Simulation summary

We ran PET-OMAD-S (machine-learned potential) on the (001) surface of LaScIn (P4/nmm) (7.8 Å film) and found that its specific surface energy is 0.5 J/m2.

When Hf5Fe4Al (P4/mmm) is calculated with PBEsol, the lowest ω_opt(Γ) (< 0 if imaginary) is 44.24 cm⁻¹.

When the neutral point defect Vac_{Zn} in ZnPVO5 (C2/c) (calculated in a cell of 32 atoms) is calculated with HSE06, the mean radial displacement of the defect's first coordination shell (positive outward) is 0.172 Å and the displacement d_max of the most displaced host atom is 0.255 Å.

When Sr2Rh4CuSb3 (C222) is calculated with r²SCAN, the density of states within about 0.4 eV of the Fermi energy is 0.611 states/eV per atom.

We ran LDA on the (110) surface of Ca2AgN (Cmcm) (10.4 Å film) (remark: doubtful: it includes the strain energy of another functional's geometry) and found that its specific surface energy is 1.1 J/m2.

When Ga substituting for Ge (next to 1 S and 5 Te) in Ge6SSeTe4 (Pm) (1 in 24) is calculated with HSE06, the calculated energy gap between occupied and unoccupied states is 0.000 eV.

We ran r²SCAN on a neutral Sc vacancy in Sc3MnAl3Si2 (P31m) (27-atom cell) (remark: not the ground state) and found that its density of states within about 0.4 eV of the Fermi energy is 0.411 states/eV per atom, its spin polarization near E_F is -36.27 % and its maximum site-projected spin moment is 3.221 μB.

When the point defect Se_{S} in MgSc3S (Pm-3m) (12.5% Se doping) is calculated with HISS, the density of states within about 0.4 eV of the Fermi energy is 0.554 states/eV per atom.

We ran HSE06 on the (110) surface of RuCoGaGe (F-43m) (10.4 Å film) and found that its calculated bandgap energy is 0.0 eV.

We ran PET-OMat-S (machine-learned potential) on Hf2ZrCoCu2Al3(010) (Amm2) (slab thickness = 16.7 Å) and found that its specific surface energy is 1.8 J/m2.

When the point defect Sc_{Ti} in TiSn3S2Se6 (P3m1) (on 1 of 4 sublattice sites) is calculated with LDA (remark: doubtful), the total spin moment per cell is 0.000 μB and the maximum site-projected spin moment is 0.000 μB.

When the neutral point defect V_{Zr} in Zr3Co2PdAl3 (P31m) (calculated in a cell of 27 atoms) is calculated with HSE06, the density of states within about 0.4 eV of the Fermi energy is 0.513 states/eV per atom.

When LiSn3BiTe5(11-20) (R3m) (slab thickness = 6.6 Å) is calculated with PBEsol, the specific surface energy is 0.4 J/m2.

When the point defect I_{Te} (site 1 of 3) in Zr5Te6 (P-3m1) (on 1 of 18 sublattice sites) is calculated with LDA, the density of states within about 0.4 eV of the Fermi energy is 0.652 states/eV per atom.

When Sr2AgGa (P4/mmm) is calculated with HSE06 (remark: doubtful: it includes the strain energy of another functional's geometry), the heat of formation is -0.3 eV atom⁻¹.

When ZrTi4Co (P4/mmm) is calculated with HSE06, the calculated bandgap energy is 0.0 eV.

We ran PBEsol on the (10-10) surface of MoCo5 (P-62m) (3.8 Å film) and found that its specific surface energy is 3.3 J/m2.

When Rh2Cu2Zn3(0001) (R-3m) (slab thickness = 12.0 Å) is calculated with LDA, the density of states within about 0.2 eV of the Fermi energy is 0.497 states/eV per atom.

When Mg2V2O7 (C2/m) is calculated with HISS, the calculated bandgap energy is 4.8 eV.

When the (100) surface of BeHgS2 (Pna21) (16.0 Å film) is calculated with PBEsol, the valence band maximum below the vacuum level is 6.0 eV.

When Fe substituting for In in Ti3InN (Pm-3m) (1 in 8) is calculated with SOGGA (remark: doubtful: it includes the strain energy of another functional's geometry), the ΔE_sub is 0.3 eV.

We ran WC on CaO2(010) (C2/c) (slab thickness = 7.1 Å) and found that its EA is 1.3 eV.

We ran r²SCAN on the neutral point defect V_{Se} (site 3 of 4) in Mg2PbSnSe4 (Pmm2) (32-atom supercell, referenced to the pure elements) and found that its formation energy is 2.6 eV.

When the point defect Co_{Pd} in L12 TiPd3 (Pm-3m) (on 1 of 24 sublattice sites) is calculated with r²SCAN, the lattice parameter a is 3.881 Å, the average nearest-neighbor distance at the 12-coordinate dopant site is 2.691 Å and the atomic volume change ΔΩ/Ω_0 is -0.946 %.

When the point defect Ti_{Zr} in ZrTe (P-6m2) (on 1 of 18 sublattice sites) is calculated with HSE06, the ΔE_sub is 0.9 eV.

When tetragonal SrTiO3 (I4/mcm) is calculated with HSE06, the calculated maximum gap around the Fermi energy is 3.366 eV and the calculated energy gap between occupied and unoccupied states is 3.366 eV. In experiments on it, the band gap is 3.25 eV (perovskite, single crystal, 8 K, time-gated photoluminescence).

We ran HSE06 on P substituting for O (site 1 of 2) in WV2O6 (P42/mnm) (1 in 24) and found that its total spin moment per cell is 15 μB and its maximum site-projected spin moment is 1.860 μB.

When Ti6Ga2As(10-10) (P-62m) (slab thickness = 6.0 Å) is calculated with r²SCAN, the average nearest-neighbor distance ⟨d_NN⟩ is 2.615 Å, the slab thickness d between the centres of the outermost atoms is 4.462 Å and the closest atom–atom distance is 2.555 Å.

We ran HSE06 on Ti2Cu3Si(10-10) (P63/mmc) (slab thickness = 4.2 Å) and found that its calculated bandgap energy is 0.0 eV.

We ran HSE06+D3(BJ) on MoVS2Se2 (P-6m2) and found that its maximum site-projected spin moment is 1.214 μB.

When AgAl3P2Te2 (P-4m2) is calculated with HSE06, the conduction-band effective mass is 0.40 m₀.

We ran r²SCAN on the neutral point defect Zn_{Pd} (next to 4 Cu, 6 Pd and 4 Zn) in Pd3CuZn2 (P4/mmm) (calculated in a cell of 24 atoms) and found that its mean radial displacement of the defect's first coordination shell (positive outward) is -0.006 Å and its displacement d_max of the most displaced host atom is 0.077 Å.